CePtSn intermetallic (No. 62) by DFT (r2SCAN) => average volume per atom 23.4 Å³ per atom [experimental value: CePtSn (Pna21): volume = 23.07 Å³/atom (diffraction)]
VCoAs (Pnma), no spin by DFT (PBE) => average volume per atom 12.8 Å³ per atom